First-principles data

CaRu2As2 [I4/mmm] | DFT (PBEsol) | bulk modulus: 115 GPa
CuAu-ordered GaAlN2 [P-4m2] | DFT (PBEsol) | electron effective mass: 0.25 m_e
TaGe3 [I4/mmm] | r2SCAN meta-GGA | formation energy: 0.37 eV/atom
antifluorite dipotassium monosulfide, external pressure of 3 GPa | HSE06@PBE | calculated smallest direct gap: 4.074 eV
β-carborundum, under uniaxial strain of -3% in the [001] direction | DFT-LDA (remark: doubtful: the result may have an error that comes from the set-up or the analysis) | electron effective mass: 0.30 m_e [measured: unstrained SiC (zincblende, F-43m): electron mass = 0.31 m_e]
AlB2-type ZrB2 [P6/mmm] | DFT (PBEsol) | density of states within about 0.4 eV of the Fermi level: 0.089 states/eV per atom | shear modulus (Hill average): 242.1 GPa | Young's modulus (Hill average): 549.3 GPa | elastic constant C11: 587.6 GPa | elastic constant C12: 55.82 GPa | elastic constant C13: 130.4 GPa [measured: shear modulus = 225 GPa (298 K, common value for TiB2, ZrB2 and HfB2), Young's modulus = 503 GPa (hexagonal), C11 = 568 GPa (hexagonal), C12 = 56.9 GPa (single crystal, 300 K), C13 = 120.5 GPa (single crystal, 300 K)]
TiSi3C4 [P-4m2], -2% equibiaxial strain in (001) | GFN1-xTB (tight binding) | calculated smallest direct gap: 0.876 eV
WGeSi [I4mm] | DFT (PBEsol) | bulk modulus: 211 GPa
Mo2Al3 [I4/mmm] | PET-OMat-S (machine-learned potential) (remark: without LO-TO splitting) | highest zone-center phonon: 369 cm-1
layered lithium cobalt dioxide [R-3m], -0.75% equibiaxial strain in (0001) | PET-OMAD-S (machine-learned potential) (remark: without LO-TO splitting) | highest zone-center phonon: 597 cm-1 [measured: unstrained LiCoO2 (rhombohedral layered, R-3m): highest zone-centre phonon = 595 cm⁻¹ (Raman spectroscopy)]
zinc telluride (ZnTe) [F-43m], +1% equibiaxial strain in (001) | DFT (PBEsol) | calculated smallest direct gap: 1.173 eV [measured: unstrained ZnTe (F-43m): band gap = 2.26 eV (298 K)]
delafossite silver indium oxide [R-3m], +0.5% equibiaxial strain in (0001) | DFT (PBEsol) (remark: doubtful: the gap is so narrow that the bands may be inverted) | hole mass (harmonic mean over directions): 0.868 m_e
TiRhAl2 [P4/mmm], fixed TiAgAl2 cell | MACE-MPA-0 (machine-learned potential) (remark: without LO-TO splitting) | highest zone-center phonon: 286 cm-1
tantalum(III) nitride (TaN) [P-62m] | r2SCAN meta-GGA | density of states within about 0.2 eV of the Fermi level: 0.085 states/eV per atom | Drude plasma energy (mean over directions): 3.252 eV | Drude plasma energy (in the basal plane): 3.266 eV | Drude plasma energy (along c): 3.224 eV | resistivity times mean free path, ρλ (mean over directions): 36.08 10⁻¹⁶ Ω m² | resistivity times mean free path, ρλ (in the basal plane): 34.67 10⁻¹⁶ Ω m²
wurtzite gallium mononitride [P63mc], -3% equibiaxial strain in (0001), other strain components zero | GW (G₀W₀@PBEsol) | calculated band gap: 3.49 eV [measured: unstrained GaN (wurtzite, P63mc): band gap = 3.4 eV (at Γ)]
2H-elemental silicon, under uniaxial strain of +1% in the [11-20] direction | HSE06 hybrid DFT | calculated band gap: 0.84 eV [measured: unstrained Si (4-layer polytype, P63/mmc): band gap = 1.2 eV (optical transmission)]